First-principles data

Crystal & Space group & Case & Theory & Remark & Result & observed \\
\hline
GaYN2 & P-6m2 & - & PBE & - & lowest optical phonon at the zone centre (negative if imaginary) -273.3 cm⁻¹ & - \\
WMo3N4 & Imm2 & -3.6% uniaxial strain along [001], other dimensions held & PBE & - & density of states within about 0.2 eV of the Fermi level 0.496 states/eV per atom & - \\
monoclinic HfTi$_3$O$_8$ & C2/m, monoclinic & (001) plane strained biaxially by +3.6%, remaining dimensions unchanged & PBE & - & energy relative to the unstrained cell 41.53 meV/atom; mean in-plane stress, positive in tension 15.83 GPa & - \\
WSSe & - & sheet & HSEsol & - & computed band gap 2.22 eV & - \\
YScTa2O8 & C2 & - & LDA & - & hole mass (harmonic mean over directions) 2.007 m_e & - \\
LiNbSO & Pmm2 & -0.8% uniaxial strain along [100] & PBE & - & density of states within about 0.2 eV of the Fermi level 0.308 states/eV per atom; mean Fermi velocity 2.845 10⁵ m/s; energy relative to the unstrained cell 0.461 meV/atom; uniaxial stress, positive in tension -1.051 GPa & - \\
tetragonal Ca$_2$FeTaO$_6$ & P4/mmm, tetragonal & - & LAK & doubtful & net moment 0.49 μB per atom & - \\
orthorhombic WRuIr$_2$O$_8$ & Cmmm, orthorhombic & - & r2SCAN & - & density of states within about 0.4 eV of the Fermi level 0.326 states/eV per atom & - \\
tetragonal Hf$_2$NbVGa$_{12}$ & P4mm, tetragonal & - & PBE & - & energy of formation -0.26 eV per atom & - \\
cubic HfIr$_3$ & Pm$\bar{3}$m, cubic & - & PBE & - & volume 15.6 Å³ per atom & volume 15.13 Å³/atom (diffraction) \\
HfZrS2Se2 & P-3m1 & +1% uniaxial strain along [1-100] & PBE+D3(BJ) & - & energy relative to the unstrained cell 0.823 meV/atom; uniaxial stress, positive in tension 1.201 GPa & - \\
hexagonal YNi$_5$ & P6/mmm, hexagonal & - & r2SCAN+rVV10 & doubtful: it includes the strain energy of another functional's geometry & energy of formation -0.30 eV per atom & formation enthalpy -204 kJ/mol (298 K, aluminium solution calorimetry) \\